Formula & Space group & Case & Theory & Remark & Result & expt. \\
\hline
BaHfS$_{3}$ (barium hafnium sulfide) & #12 & - & HSE06 & - & cell volume per atom 26 Å³ per atom & - \\
InAlN2 & R-3m & +3.6% biaxial strain in the (0001) plane & PBEsol & without LO-TO splitting & maximum zone-center phonon frequency (no LO-TO splitting) 561 cm-1 & - \\
YPd intermetallic & #63 & +2.4% uniaxial strain parallel to [010] & HSE03 & - & calculated band gap E$_{g}$ 0.0 eV & - \\
HfGeO$_{4}$ (hafnium germanate) & #18 & - & PET-OMat-S (machine-learned potential) & without LO-TO splitting & maximum zone-center phonon frequency (no LO-TO splitting) 750 cm-1 & - \\
InS (indium(II) sulfide) & #160 & at the lattice parameters of InSe & DD-r2SCANH & - & calculated minimum direct band gap 1.722 eV & unstrained InS (orthorhombic, Pnnm): smallest direct gap 2.58 eV (single crystal, 10 K, optical absorption) \\
Zn$_{4}$OTe$_{2}$S & #111 & - & SevenNet-0 (machine-learned potential) & - & bulk modulus B 59 GPa & - \\
WAl$_{5}$ intermetallic & #155 & - & HSE06 & - & lowest optical phonon frequency at Γ (imaginary shown as negative) 158.0 cm-1 & - \\
SrLaAg2Ge2 & P-3m1 & - & PBEsol & - & elastic stiffness constant C$_{33}$ 57.13 GPa; elastic stiffness constant C$_{44}$ 31.78 GPa; direction-averaged ω$_{p}$ 2.988 eV; basal-plane Drude plasma energy ħω_p 3.120 eV; Drude ħω_p (c-axis component) 2.703 eV; orientation-averaged ρλ product 21.64 10⁻¹⁶ Ω m² & - \\
Cs2OsO2F4 & C2/m & - & PBEsol & without LO-TO splitting & maximum zone-center phonon frequency (no LO-TO splitting) 927 cm-1 & - \\
GeClI & #62 & - & r2SCAN+rVV10 & - & cell volume per atom 30 Å³ per atom & - \\
CsRbKBi intermetallic & #216 & - & TASK & - & electron effective mass 0.21 m_e & - \\
Pt$_{4}$Al$_{3}$GaGe$_{4}$ (platinum aluminum gallium germanide) & #215 & - & r2SCAN+SOC & - & formation enthalpy -0.6 eV/atom & - \\